LiCa$_2$AuO$_4$ (P4/mmm); HSE; calculated direct band gap: 3.23 eV
Cs$_4$BiSbCl$_{12}$ (R3m); r2SCAN+rVV10; net spin moment: 0.00 μB/atom
(ClO$_2$F)$_4$(Cl$_2$) (P$\bar{1}$); r2SCAN+rVV10; V/N: 17.1 A^3/atom
La$_2$ThO$_4$Cl$_2$ (I4/mmm); HSE; calculated energy band gap: 5.75 eV
LiCuRu2O6 (Immm); r²SCAN; E$_{form}$: -1.22 eV/atom
ThIrH$_3$ (P$\bar{6}$m2); r²SCAN; ρ: 11.35 g/cc; energy relative to competing phases: 297 meV per atom; cohesive energy (E$_{coh}$): 4.32 eV/atom
CoHfF$_6$ (P$\bar{1}$), double counting: following, kelvin: 600; PBEsol+DMFT at 600 K; share of the density of states projected onto magnetic ions at the poorer gap edge in dynamical mean-field theory (0 if there is no gap or a wide band sets it): 9 %; mean persistent Co moment (DMFT): 2.9 μ_B
TaVH2Se4 (Pm); HSE; calculated direct band gap: 2.14 eV
TlAlTi$_2$O$_6$ (Cmcm); r2SCAN+rVV10; net spin moment: 0.00 μB/atom
Pr2NiFeO6 (P21/c); r2SCAN+U; ρ: 6.98 g/cc; energy relative to competing phases: 11 meV per atom; DOS(E$_F$): 0.12 per eV per atom
CsVN$_2$ (Cmce); r2SCAN+rVV10; net spin moment: 0.00 μB/atom
K3OsN3 (C2/c); r2SCAN+rVV10; net spin moment: 0.00 μB/atom
Na5CuO2S (P4/mmm); r2SCAN+rVV10; V/N: 18.1 A^3/atom [expt.: volume 18.84 Å³/atom (diffraction)]
ThSnF$_6$ (P3), compare: mixture; PBE against the same mixture; formation energy from competing phases (GGA-PBE): 41 meV per atom
caustic potash (Cmc2$_1$); r²SCAN; E$_{form}$: -1.44 eV/atom [expt.: KOH (P21/m): formation enthalpy -424.7 kJ/mol (298 K)]
Mn2F5 (C2/m); r2SCAN+U; ρ: 3.65 g/cc [expt.: Mn2F5 (phase not stated): density 3.93 g/cm³ (powder, X-ray density from the cell, X-ray diffraction)]
AcBe$_2$SeBr$_5$ (P$\bar{4}$2$_1$m); r2SCAN+rVV10; ρ: 4.92 g/cc; cohesive energy (E$_{coh}$): 3.99 eV/atom
scheelite-type HfSiO4 (I41/a); r²SCAN; ρ: 7.74 g/cc; energy relative to competing phases: 71 meV per atom [expt.: density 7.76 g/cm³ (scheelite type)]
FeSnGe (P4/mbm); r²SCAN; largest atomic magnetic moment: 2.32 μ_B; μ$_{0M}$: 0.00 T; modulus of the electron spin polarization P(E$_F$): 0.0 %; min(E$_{non}$-FM) − E$_{FM}$: -62.4 meV per magnetic atom
Cs$_2$AgScF$_6$ (Fm$\bar{3}$m); r²SCAN; ρ: 4.90 g/cc
ZrGeSb (P4/nmm); r²SCAN; ρ: 7.46 g/cc; cohesive energy (E$_{coh}$): 4.69 eV/atom; DOS(E$_F$): 0.318 per eV per atom
Fr2PdBr2Cl2 (Cmce); r2SCAN+rVV10; net spin moment: 0.00 μB/atom
Bi(OH)F2 (P21/m); r2SCAN+rVV10; calculated direct band gap: 4.69 eV
LuAsS (Pnma); GGA-PBE; net spin moment: 0.00 μB/atom
Ra$_2$AcBiO$_6$ (C2/m); r²SCAN; ρ: 8.95 g/cc; energy relative to competing phases: -76 meV per atom; cohesive energy (E$_{coh}$): 5.08 eV/atom
Mg$_2$Pt$_2$Ga (Immm); GGA-PBE; net spin moment: 0.00 μB/atom
Rb$_2$PdSe$_2$ (Immm); r2SCAN+rVV10; calculated energy band gap: 1.12 eV
LiEuBi (Pnma); HSE; calculated energy band gap: 0.26 eV
SrCoF6 (R-3m); PBE+U; net spin moment: 0.00 μB/atom
lithium hexafluororhodate(IV) (P4$_2$/mnm); r²SCAN; V/N: 10.7 A^3/atom [expt.: volume 10.83 Å³/atom (diffraction)]
LaI3 (I4/m); r²SCAN; calculated direct band gap: 2.58 eV
Rb7Br9 (P2/m); HSE; calculated energy band gap: 3.43 eV